Simulation summary

Q: What does PET-OMAD-S (machine-learned potential) give for WMg2CaO6 (#146)?
A: The average volume per atom is 11.5 Å3/atom.

Task: estimate the PET-OMat-S (machine-learned potential) result for CuCsC2 (#123).
Answer: elastic stiffness constant C44 0.57 GPa and VRH Poisson's ratio 0.331

Task: estimate the DFT-LDA result for BaSr3Pd (Pm-3m) (remark: without LO-TO splitting).
Answer: ω_max(Γ) 143 cm⁻¹

Task: estimate the DFT (PBEsol) result for CuRhZn4 (#139) (remark: without LO-TO splitting).
Answer: ω_max(Γ) 294 cm⁻¹

Q: What does WC give for AlFe2Ta (#225) (at the lattice parameters of VFe2Al)?
A: The largest atomic spin magnetic moment is 0.000 μ_B.

Q: What does DFT (PBEsol) give for chalcopyrite zinc silicon nitride (biaxial ε∥ = +2%, (110) plane)?
A: The computed band gap Eg is 3.04 eV.

Task: estimate the r2SCAN meta-GGA result for In3Ga2P2Sb3 (R3m) (-0.5% uniaxial strain along [0001]).
Answer: lattice constant a 4.337 Å, lattice parameter c 53.13 Å, crystal density 5.245 g cm⁻³, average nearest-neighbor distance ⟨dNN⟩ 2.609 Å, shortest Sb–X distance (X in the first shell) 2.632 Å and longest Sb–neighbour distance in the first coordination sphere 2.813 Å

Task: estimate the DFT (PBEsol) result for Zn2STe (#156) (ε_[0001] = +1.5%, uniaxial).
Answer: E_strained − E_unstrained 1.386 meV/atom and applied uniaxial stress (σ > 0 for tension) 1.542 GPa

Q: What does M06-SX give for Si3C (#115) (biaxially strained by +1.6% in the (001) plane, cell otherwise fixed)?
A: The computed band gap Eg is 0.00 eV.

Q: What does OFR2 give for NiS2 (Pnnm)?
A: The ΔEf is -0.38 eV/atom.
Experimentally, NiS2 (Pa-3) has a formation enthalpy of -34 kcal/mol (298 K).

Task: estimate the r2SCAN+D3(BJ) result for Pt2SnSe6 (#164).
Answer: ΔEf -0.44 eV/atom

Task: estimate the r2SCAN meta-GGA result for magnesia (#160).
Answer: average volume per atom 11.8 Å3/atom
Experimentally, MgO (Fm-3m) has a volume of 9.31 Å³/atom (296 K, diffraction).

Q: What does r2SCAN meta-GGA give for Hg4SiGe3Te4 (#156) (biaxially strained by -2.25% in the (0001) plane, cell otherwise fixed)?
A: The density of states N(E) averaged over approximately EF ± 0.4 eV is 0.238 states/eV per atom and the avg. in-plane stress (+ = tension) is -1.130 GPa.

Q: What does r2SCAN meta-GGA give for TaNb3AsBi3 (#25) (ε_[010] = -1.2%, uniaxial)?
A: The longest Ta–neighbour distance in the first coordination sphere is 2.854 Å and the strain averaged over the two transverse directions is 0.499 %.

Task: estimate the DSH result for chalcostibite-type copper antimony diselenide.
Answer: computed band gap Eg 1.29 eV
In experiments on it, the optical gap is 1.04 eV (taken as an indirect gap, at an unstated temperature, by diffuse reflectance, on a powder).

Q: What does r2SCAN meta-GGA give for Al2GaN3 (#164) (ε_[11-20] = +2%, uniaxial)?
A: The average volume per atom is 8.7 Å3/atom.

Task: estimate the PBEsol+SOC result for SnTi3 (#221).
Answer: lowest zone-center optical phonon frequency (negative if imaginary) 166.1 cm⁻¹

Q: What does DFT-LDA give for IrRh (R-3m)?
A: The (ρλ)_ab is 3.453 10⁻¹⁶ Ω m² and the (ρλ)_c is 3.777 10⁻¹⁶ Ω m².

Q: What does HSE06 hybrid DFT give for AlTiTa2N2 (#129)?
A: The computed band gap Eg is 0.00 eV.

Task: estimate the r2SCAN meta-GGA result for AuCrLu2C (#123) (at p = 4 GPa).
Answer: lattice constant a 4.758 Å, lattice parameter c 3.829 Å, crystal density 11.70 g cm⁻³, average nearest-neighbor distance ⟨dNN⟩ 2.328 Å and average nearest-neighbor distance at the 2-coordinate Lu site 2.379 Å

Task: estimate the HSE12s result for Co2RuNb (#123).
Answer: computed band gap Eg 0.00 eV

Q: What does HSE06 hybrid DFT give for ZnAgCuSiSTe3 (#1)?
A: The average volume per atom is 26.0 Å3/atom.

Task: estimate the r2SCAN meta-GGA result for InAl2P2Sb (Cm).
Answer: ΔEf -0.45 eV/atom

Task: estimate the MACE-MPA-0 (machine-learned potential) result for CdNaCsO2 (#12).
Answer: average volume per atom 20.7 Å3/atom